Crystal; Symmetry; measured; Theory; Volume [Å³/atom]
CuIr3In8; Pm-3m; -; r2SCAN; 21.2
BaSrCa2Sb2O; I4mm; -; PBEsol; 28.2
PdTl2Cl6; Fm-3m; -; HSE06; 27.7
CoAl; P2_13; -; PET-OMat-S (machine-learned potential); 12.1
D022 TaAl3; -; volume 15.75 Å³/atom (293 K, diffraction); r2SCAN; 15.6
In2Al2Se3S; Cm; -; SevenNet-0 (machine-learned potential); 30.7
InGaAl3Sb5; Cm; -; PET-MAD-S 1.6 (machine-learned potential); 30.4
Ag2SnSeTe2; Cmc2_1; -; PET-MAD-S 1.6 (machine-learned potential); 31.7